Computed values

Compound; Symmetry; Case; Method; Remark; Result; measured
Al2GaN3; P3m1; +1% isotropic strain within the (11-20) plane; GGA-PBEsol; -; out-of-plane strain normal to (11-20) -0.498 %; -
ordered In0.5Ga0.5S; P-6m2; under 0.5 GPa; PBE+D3(BJ); -; cell volume per atom 23.5 Å^3/atom; -
ordered Ga0.5Al0.5Sb; R3m; under +3.38% shear between [1-100] and [11-20]; r2SCAN meta-GGA; -; frequency of the lowest Γ-point optical mode (negative values denote imaginary frequencies) 48.81 cm⁻¹; -
VTaN2; Imm2; -; SCAN; -; density of states within about 0.2 eV of the Fermi energy 0.071 states/eV per atom; -
CuGeSb2Te5; P3m1; -1.5% axial strain in the [1-100] direction; rev-vdW-DF2; -; "density of states within about 0.2 eV of the Fermi energy 0.456 states/eV per atom; strain-induced change in total energy 0.746 meV per atom; uniaxial stress (tension positive) -0.661 GPa"; -
WHfO5; I4mm; -; GGA-PBE; doubtful; mh* (harmonic average over directions) 1.628 mₑ; -
NiFeAsCl; Pmm2; -; GGA-PBEsol; not the ground state; "density of states within about 0.2 eV of the Fermi energy 0.975 states/eV per atom; Fermi-surface average of vF 1.634 10⁵ m/s; spin polarization around the Fermi energy -37.98 %; largest on-site spin moment 2.445 μB"; -
Cd6Te5Se; P31m; +2.4% biaxial strain in the (0001) plane, other dimensions held; PBE+D3; -; mh* (harmonic average over directions) 0.125 mₑ; -
KTlCoO2; C2/c; -; r2SCAN meta-GGA; -; largest on-site spin moment 2.540 μB; -
Sr2CoVO6; P4/mmm; at 4 GPa; GGA-PBEsol; doubtful; largest on-site spin moment 1.503 μB; -
Al2Mo; Fm-3m; -; GGA-PBE; -; "density of states within about 0.2 eV of the Fermi energy 0.945 states/eV per atom; Fermi-surface average of vF 3.898 10⁵ m/s; spin polarization around the Fermi energy -14.84 %"; -
AlGa2NAs2; I-4m2; -; DFT-LDA; -; cell volume per atom 18.2 Å^3/atom; -
ordered WS0.75Se1.25; Cm; +1.5% axial strain in the [010] direction; GFN1-xTB (tight binding); -; theoretical minimum direct energy gap 1.726 eV; -
TiSiO4; Cmmm; -; GGA-PBEsol; doubtful; total (electronic + ionic) dielectric constant 105.1; Ti0.5Si0.5O2 (alloy): static permittivity = 23 (sol-gel film calcined at 600 C, 0.5 kHz to 13 MHz, approximate)
cubic Na3PSe4; -; -; DFT-LDA; -; frequency of the lowest Γ-point optical mode (negative values denote imaginary frequencies) 61.50 cm⁻¹; -
Mn2SrBaO5; Pmc21; spin-polarized, FM; GGA-PBE; -; net magnetization 0.89 Bohr magnetons per atom; -
ScBN2; Pna21; -; PET-OMAD-S (machine-learned potential); -; frequency of the lowest Γ-point optical mode (negative values denote imaginary frequencies) 115.7 cm⁻¹; -
In2Co9La; P4/mbm; -; GGA-PBE; -; net magnetization 0.99 Bohr magnetons per atom; -
Hg2Cd2S3Se; P3m1; under biaxial strain of +2% in the (10-10) plane, other dimensions fixed; DFT-LDA; -; "strain-induced change in total energy 8.786 meV per atom; average in-plane normal stress (+ tensile, − compressive) 2.630 GPa"; -
β′-RuTa; -; +2.4% axial strain in the [100] direction; GGA-PBE; -; "cell parameter along the c axis 3.385 Å; crystal density 14.55 g/cm^3; avg. NN distance rNN 2.761 Å; shortest Ru–neighbor distance in the first coordination shell 2.761 Å; maximum distance from Ru to its first-shell neighbors 3.385 Å; average transverse strain -0.858 %"; "unstrained RuTa (L1_0, P4/mmm): density = 14.83 g/cm³; unstrained RuTa (P4/mmm): a = 3.02, c = 3.37 Å (diffraction)"
VHf3CN3; Amm2; spin-polarized, FM; WC; -; net magnetization 0.11 Bohr magnetons per atom; -
LiO; P42/mmc; at the lattice parameters of AgO; GGA-PBEsol; -; "avg. NN distance rNN 2.116 Å; average Li-site bond length (4 nearest neighbors) 2.116 Å"; -
NiRb2Te2; Immm; under +4.5% shear between [100] and [010]; PET-MAD-S 1.6 (machine-learned potential); -; "strain-induced change in total energy 3.839 meV per atom; shear stress 0.809 GPa"; -
PtSnS4; Imma; under +4.5% shear between [100] and [010]; GGA-PBE; -; mh* (harmonic average over directions) 0.717 mₑ; -
B2 ZnTi; Pm-3m; -0.8% isotropic strain within the (001) plane; r2SCAN meta-GGA; -; theoretical bandgap energy 0.00 eV; -
AlN; -; +0.75% isotropic strain within the (0001) plane; SevenNet-l3i5 (machine-learned potential); -; "strain-induced change in total energy 1.608 meV per atom; average in-plane normal stress (+ tensile, − compressive) 3.191 GPa"; -
AlAu2CrV8; Pmmm; -; GGA-PBE; -; cell volume per atom 14.1 Å^3/atom; -
Cu2Al2Se3Te; C2; +1.6% uniaxial strain along [100]; GGA-PBE; -; average electron effective mass 0.11 mₑ; -
Al6GaScN8; C2/m; -1.5% isotropic strain within the (100) plane; GGA-PBEsol; -; cell volume per atom 8.7 Å^3/atom; -
FePdCo; P-3m1; -; MACE-MPA-0 (machine-learned potential); -; formation energy from the elements 0.09 eV atom⁻¹; -
BiInCu3Pd; P-6m2; under 4 GPa; r2SCAN meta-GGA; -; change in cell volume -3.767 %; -
Al3Ta3C5; P63/mmc; -; r2SCAN meta-GGA; -; "crystal density 9.297 g/cm^3; avg. NN distance rNN 2.083 Å; unit cell dimension a 3.251 Å; cell parameter along the c axis 26.69 Å; average Ta-site bond length (6 nearest neighbors) 2.296 Å"; -